| Formula | Symmetry | Case | expt. | Functional | Remark | Result |
|---|---|---|---|---|---|---|
| Sr<sub>5</sub>Si<sub>3</sub> | I4/mcm, No. 140 | neutral silicon vacancy defect (VSi) (9-fold site), 32-atom cell | - | PBEsol | - | DOS near E<sub>F</sub> (about ±0.4 eV) 0.456 states/eV per atom |
| monoclinic ZrO<sub>2</sub> | P2<sub>1</sub>/c, No. 14 | - | formation enthalpy -259 kcal/mol (monoclinic, 298 K) | r²SCAN | - | ΔE<sub>f</sub> -3.80 eV atom⁻¹ |
| Mo4SSeTe6 | Pm | Bi substituting for Mo (site 1 of 4), 1 in 8 | - | LDA | doubtful | total spin magnetic moment of the cell 0.091 μ_B; max. atomic spin moment m<sub>s</sub> 0.040 μ_B |
| (1 1 1)-oriented antifluorite K<sub>2</sub>S surface | - | 4.2 Å film | - | LDA | - | specific surface energy 0.24 J m-2 |
| ordered Hf<sub>0.5</sub>Ti<sub>0.5</sub>NBr | P2<sub>1</sub>/m, No. 11 | - | - | r²SCAN+rVV10 | doubtful: it includes the strain energy of another functional's geometry | ΔE<sub>f</sub> -1.92 eV atom⁻¹ |
| SrCd2PSb | P3m1 | neutral Sb-on-Cd antisite (4-fold site), 30-atom cell, from the pure elements | - | PET-OMat-S (machine-learned potential) | - | formation enthalpy 1.40 eV |
| Ge9Si5 | Cm | neutral Si-on-Ge antisite (site 7 of 9), 42-atom cell, Ge-rich | - | PBEsol | - | formation enthalpy -0.05 eV |
| (1 1 0)-oriented Li<sub>2</sub>PtSb surface | F-43m, No. 216 | 6.7 Å film | - | PBE | - | vacuum work function 4.04 eV |
| (10-10)-oriented Hf<sub>2</sub>ZrCN<sub>2</sub> surface | P-3m1, No. 164 | 8.4 Å film | - | PBE | - | calculated bandgap 0.00 eV |
| Ti<sub>2</sub>Ga | P6<sub>3</sub>/mmc, No. 194 | - | a = 4.51, c = 5.5 Å (diffraction) | PBEsol | - | cell parameter a 4.475 Å; unit cell dimension c 5.387 Å; density 5.882 g cm⁻³; average nearest-neighbour interatomic distance 2.620 Å; closest atom–atom distance 2.584 Å |
| ordered GaSe<sub>0.75</sub>S<sub>0.25</sub> | P3m1, No. 156 | silicon incorporated on the gallium sublattice (SiGa) (site 3 of 4), 25% Si | - | PBE+D3(BJ) | doubtful | total spin magnetic moment of the cell 0.124 μ_B; max. atomic spin moment m<sub>s</sub> 0.021 μ_B |
| (11-20)-oriented delafossite YCuO<sub>2</sub> surface | R-3m, No. 166 | 3.5 Å film | - | revPBE | - | IP 4.53 eV |
| TiPtSe<sub>2</sub>Te<sub>2</sub> | P3m1, No. 156 | two-dimensional crystal, 1 layer | - | PBE+D3(BJ) | - | ΔE<sub>f</sub> -0.52 eV atom⁻¹ |
| NiGe | - | film with its surfaces parallel to the (100) planes, about 8 Å thick, with Al for the outermost Ge | - | r²SCAN | - | DOS near E<sub>F</sub> (about ±0.2 eV) 0.538 states/eV per atom |
| (0 1 0)-oriented AlNbO<sub>4</sub> surface | Pbcn, No. 60 | 5.6 Å film | - | PBEsol | - | CBM depth below vacuum 3.55 eV |
| ordered PbSi<sub>1.5</sub>Ge<sub>2.5</sub> | C2, No. 5 | - | - | PBEsol | - | density 5.800 g cm⁻³; average nearest-neighbour interatomic distance 2.465 Å; cell parameter a 12.95 Å; lattice constant b 5.838 Å; unit cell dimension c 9.159 Å; β angle of the conventional unit cell 134.6 ° |
| Sc4SeTe2S3 | - | sheet | - | r²SCAN | doubtful | CBM depth below vacuum 4.82 eV |
| GeSb<sub>2</sub>SeTe<sub>3</sub> | R3m, No. 160 | two-dimensional crystal, 1 layer | - | rev-vdW-DF2 | - | average nearest-neighbour interatomic distance 2.924 Å; thickness excluding van der Waals radii 11.04 Å; cell parameter a 4.178 Å |
| (1 1 0)-oriented W surface | - | 11.2 Å film | - | PBEsol | - | DOS near E<sub>F</sub> (about ±0.2 eV) 0.675 states/eV per atom |
| MgSn<sub>3</sub>Se<sub>4</sub> | Pm-3m, No. 221 | - | - | WC | - | compression modulus 57 GPa |
| (1 1 0)-oriented B3 TiC surface | - | 10.0 Å film | - | r²SCAN | - | IP 3.72 eV |
| (11-20)-oriented ordered MgS<sub>0.5</sub>Se<sub>0.5</sub> surface | R-3m, No. 166 | 9.4 Å film | - | HSE03 | - | CBM depth below vacuum 3.54 eV |
| 2H-VS<sub>2</sub> | P6<sub>3</sub>/mmc, No. 194 | two-dimensional crystal, 4 layers | - | PBE+D3(BJ) | - | DOS near E<sub>F</sub> (about ±0.2 eV) 0.389 states/eV per atom; degree of spin polarisation around E<sub>F</sub> -29.08 %; max. atomic spin moment m<sub>s</sub> 0.781 μ_B |
| GaSb | - | film with its surfaces parallel to the (110) planes, about 9 Å thick, with P for the outermost Sb | - | LDA | - | CBM depth below vacuum 4.75 eV |